## BN (Fmm2), sheet, thickness of 2 layers
non-SCC DFTB+LJ (tight binding) results
theoretical lowest direct bandgap: 3.843 eV
measured: BN (hexagonal (layered), P63/mmc): smallest direct gap = 6.42 eV (film, 300 K, photocurrent excitation spectroscopy)

## BS3Tl(010) surface (P21/c), slab thickness = 5.9 Å
r2SCAN+rVV10 results
theoretical lowest direct bandgap: 2.778 eV

## CuPt-ordered Ga0.5Al0.5As(11-20) surface, slab thickness = 10.0 Å
revPBE+D3(BJ) results
theoretical lowest direct bandgap: 1.312 eV

## LaSO (Cmce), (110) surface, 10.7 Å film
HSE06@PBE results
theoretical lowest direct bandgap: 2.995 eV

## stishovite (SiO2) (P42/mnm), (110) surface, 8.9 Å film
HSE06@PBE results
theoretical lowest direct bandgap: 5.581 eV
measured: bulk SiO2 (P42/mnm): optical gap = 8.75 eV (single crystal, 290 K, optical absorption threshold)

## InAlN2 (P3m1)
HSE06@PBE results
theoretical lowest direct bandgap: 2.075 eV
measured: Al0.5In0.5N (alloy, wurtzite, P63mc): optical gap = 2.56 eV (film, sputtered on sapphire, degenerate n-type 10^20-10^21 cm-3, Burstein-Moss shifted)

## I2Zn (P42/nmc), sheet, thickness of 3 layers
r2SCAN+D3(BJ) results
theoretical lowest direct bandgap: 3.062 eV
measured: bulk I2Zn (I41/acd): band gap = 4.75 eV

## AsPSiZn(010) surface (Cc), slab thickness = 7.7 Å
r2SCAN results
theoretical lowest direct bandgap: 1.076 eV

## Bi2Sb2Se3Te3 (Cm), sheet, thickness of 2 layers
PBE+D3 results
theoretical lowest direct bandgap: 0.425 eV

## ordered AlAs0.5Sb0.5(11-20) surface (R3m), slab thickness = 12.7 Å
HSE06 results
theoretical lowest direct bandgap: 1.885 eV

## ZrO2 (P42/nmc), (100) surface, 7.2 Å film
HSE03 results
remark: doubtful: the cells may differ in a second way, such as a distortion that only some of them made, so their differences needn't come from the stated change
theoretical lowest direct bandgap: 4.893 eV
measured: ZrO2 (tetragonal, P42/nmc): smallest direct gap = 5.87 eV (film, nanostructure, 5 nm layers in Al2O3 nanolaminate, Al2O3 absorption subtracted, optical transmission and reflection)

## Si2GeSn (R3m), (11-20) surface, 6.1 Å film, hydrogen-capped
PBEsol results
theoretical lowest direct bandgap: 1.335 eV

## SrMg2Bi2 (P-3m1), (11-20) surface, 4.8 Å film
PBE+D4 results
theoretical lowest direct bandgap: 1.378 eV

## AlInO3(10-10) surface (P63/mmc), slab thickness = 8.5 Å
HSE06@PBE results
theoretical lowest direct bandgap: 3.136 eV

## S3Sb2 (Pnma)
HSE06@PBE results
theoretical lowest direct bandgap: 1.709 eV
measured: smallest direct gap = 1.72 eV (single crystal, optical absorption)

## Al3B2P5(100) surface (Imm2), slab thickness = 5.4 Å
HSE06@PBE results
theoretical lowest direct bandgap: 0.750 eV

## HfO4Si (P63mc)
HSE06@PBE results
theoretical lowest direct bandgap: 6.397 eV

## beta-ZnP2 (P21/c), (001) surface, 7.4 Å film
PBE results
remark: doubtful: the gap is so narrow that the bands may be crossed or inverted
theoretical lowest direct bandgap: 0.263 eV
measured: bulk ZnP2 (beta, monoclinic, P21/c): band gap = 1.6 eV (exciton optical spectroscopy)

## 1T-Se2Sn (P-3m1), sheet, thickness of 5 layers
HSE06@PBE results
theoretical lowest direct bandgap: 1.443 eV
measured: bulk Se2Sn (CdI2 type, P-3m1): smallest direct gap = 1.97 eV (single crystal, 77 K, allowed direct transitions, optical absorption edge)

## Hg3AsSe3SI (P63mc), sheet, 3 layers
PBEsol+D3(BJ) results
theoretical lowest direct bandgap: 0.871 eV

## 3R-S2W, sheet, thickness of 2 layers
HSE06@PBE results
theoretical lowest direct bandgap: 2.384 eV
measured: bulk S2W (3R, R3m): smallest direct gap = 2.06 eV (77 K, A exciton transition energy, exciton binding not added)

## C2FSc3(11-20) surface (P-3m1), slab thickness = 5.0 Å
HSE06 results
theoretical lowest direct bandgap: 0.974 eV

## rock-salt AlN
rSCAN results
theoretical lowest direct bandgap: 6.538 eV
measured: AlN (F-43m): smallest direct gap = 5.93 eV (film, spectroscopic ellipsometry)

## InS (P63/mmc), sheet, thickness of 3 layers
PBE0@PBE results
theoretical lowest direct bandgap: 2.523 eV
measured: bulk InS (orthorhombic, Pnnm): smallest direct gap = 2.58 eV (single crystal, 10 K, optical absorption)

## PtS4Sn (P2/m)
r2SCAN+rVV10 results
theoretical lowest direct bandgap: 1.261 eV

## CIn2S(11-20) surface (P3m1), slab thickness = 3.8 Å
LDA results
theoretical lowest direct bandgap: 1.458 eV

## CsF4H2K(100) surface (I422), slab thickness = 5.9 Å
HSE06@PBE results
remark: doubtful: the cells may differ in a second way, such as a distortion that only some of them made, so their differences needn't come from the stated change
theoretical lowest direct bandgap: 8.581 eV

## zinc-blende ZnS (F-43m)
HSE06@PBE results
theoretical lowest direct bandgap: 3.166 eV
measured: band gap = 3.66 eV (zincblende, 300 K, direct)

## BiI6Sb (R3), sheet, thickness of 3 layers
PBEsol+D3 results
theoretical lowest direct bandgap: 2.131 eV

## α-O5V2 (Pmmn)
HSE06 results
theoretical lowest direct bandgap: 3.638 eV
measured: smallest direct gap = 2.3 eV (powder, diffuse reflectance)

## AlNO4 (I-4)
r2SCAN+rVV10 results
theoretical lowest direct bandgap: 6.804 eV

## cubic Na3SbSe4(001) surface, slab thickness = 7.4 Å
PBE results
theoretical lowest direct bandgap: 1.641 eV